| formula | symmetry | case | lab value | theory | remark | result |
|---|---|---|---|---|---|---|
| half-Heusler YNiBi | F-43m | - | - | r²SCAN | - | bulk modulus 88 GPa |
| ScHfC₂ | R-3m | - | - | PBEsol | - | volume 12 Å³ per atom |
| CuPd₄O₅ | Ama2 | temperature: 300 | - | r2SCAN+U | - | share of the heat-carrying phonons' scattering that is by four-phonon collisions at 300 K by the Boltzmann equation in r2SCAN+U 9.0 %; free path beyond which half of the heat is carried at 300 K by the Boltzmann equation in r2SCAN+U 148.4 nm; rise in the lattice thermal conductivity in r2SCAN+U at 300 K with one isotope of each element 8.5 % |
| InSnTaO6 | P42nm | (201) surface | - | r²SCAN | - | surface energy 1.5 J/m² |
| K3TlZn2Si2Te8 | P222 | (010) surface | - | r²SCAN | - | surface energy 0.2 J/m² |
| CsNaV₂O₆ | C2/c | (10-1) surface plane | - | r²SCAN | - | surface energy 0.3 J/m² |
| AlSiCN | R3m | temperature: 300, grain: 20, mass of: C, mass: 14.0 | - | Boltzmann equation in r2SCAN, with C's mass set to 14 | - | share of the lattice thermal conductivity that is tunnelling between modes at 300 K by the Boltzmann equation in r2SCAN, with one element's mass changed 0.22 %; share of the heat-carrying phonons' scattering that is by four-phonon collisions at 300 K by the Boltzmann equation in r2SCAN, with one element's mass changed 1.5 %; free path beyond which half of the heat is carried at 300 K by the Boltzmann equation in r2SCAN, with one element's mass changed 204.7 nm; lattice thermal conductivity along a at 300 K by the Boltzmann equation in r2SCAN, with one element's mass changed 273.85 W/(m K); lattice thermal conductivity along b at 300 K by the Boltzmann equation in r2SCAN, with one element's mass changed 273.85 W/(m K); lattice thermal conductivity along c at 300 K by the Boltzmann equation in r2SCAN, with one element's mass changed 221.12 W/(m K) |
| InAlO₃ | P6₃/mmc | - | - | r²SCAN | - | bulk modulus 208 GPa |
| Lu₅YN₆ | C2/m | - | - | r²SCAN | - | formation energy -2.0 eV per atom |
| Ca₉In₃O₂ | P-3m1 | (10-13) surface plane | - | r²SCAN | - | surface energy 0.8 J/m² |
| rhombohedral silver bismuth selenide | - | - | - | HSE06 | - | magnetic moment 0.0 μB per atom |
| BiHfSbO₄S | P2₁/c | - | - | r2SCAN+rVV10 | - | formation energy -2.1 eV per atom |
| CdAlGe3Si3AsS | R3m | - | - | r²SCAN | without scattering by electrons; metallic, and in good metals electrons carry most of the heat; the lattice part leaves out scattering by electrons, so may be too high | lattice thermal conductivity along a at 300 K by the Boltzmann equation in r2SCAN 22.74 W/(m K); lattice thermal conductivity along b at 300 K by the Boltzmann equation in r2SCAN 22.74 W/(m K); lattice thermal conductivity along c at 300 K by the Boltzmann equation in r2SCAN 6.52 W/(m K); mean lattice thermal conductivity with one isotope of each element at 300 K by the Boltzmann equation in r2SCAN 20.76 W/(m K); lattice thermal conductivity in its best direction at 300 K by the Boltzmann equation in r2SCAN 22.74 W/(m K) |
| WMoSe₂S₂ | P-6m2 | - | WMoSe2S2 (alloy, P63/mmc): optical gap 1.74 eV (nanostructure, UV-Vis absorbance) | HSE06+D3 | - | computed least direct gap 1.14 eV; density 7.83 g/cm³; energy above competing phases 45 meV/atom |
| LuHfN₂ | P4/nmm | no spin | - | r²SCAN | - | computed band gap 0.0 eV |
| Ir₃Sn₂Ge | P-62m | - | - | r²SCAN | - | shear modulus 84 GPa; Young's modulus 219 GPa |
| YRuIrSn | F-43m | - | - | PBEsol | - | formation energy -0.5 eV per atom |
| Mg₃BeS₄ | R3m | - | - | Boltzmann equation in the hybrid HSE06 | - | share of the lattice thermal conductivity that is tunnelling between modes at 300 K by the Boltzmann equation in HSE06 20.73 %; ratio of the best direction's lattice thermal conductivity to the worst's at 300 K by the Boltzmann equation in HSE06 1.05; lattice thermal conductivity in HSE06 at 300 K in the worst direction 2.40 W/(m K); mean width of the phonons, as a share of their frequency, at 300 K by the Boltzmann equation in HSE06 7.02 %; mean lattice thermal conductivity at 300 K by the Boltzmann equation in HSE06 2.42 W/(m K) |
| NdBN₂ | P2₁ | (110) surface plane | - | r2SCAN+rVV10 | - | surface energy 1.5 J/m² |
| KTl₃Te₂SeS | P2₁ | - | - | optB86b-vdW | - | volume 30 Å³ per atom |
| CuPt-type PtAg | - | - | - | r2SCAN, intrinsic part, bands filled at 300 K | - | spin Hall conductivity in r2SCAN 715 ħ/e S/cm; spin Hall conductivity in r2SCAN with the spin along its own flow 293 ħ/e S/cm |
| BaLuYTiO₆ | Pc | - | - | r²SCAN | - | density 6.84 g/cm³; energy above competing phases 80 meV/atom; cohesive energy 6.78 eV/atom |
| La₂GeS | R-3m | - | - | r²SCAN | - | volume 29 Å³ per atom |
| Ni₄Ga₃Al | Im-3m | - | - | r²SCAN | - | bulk modulus 178 GPa |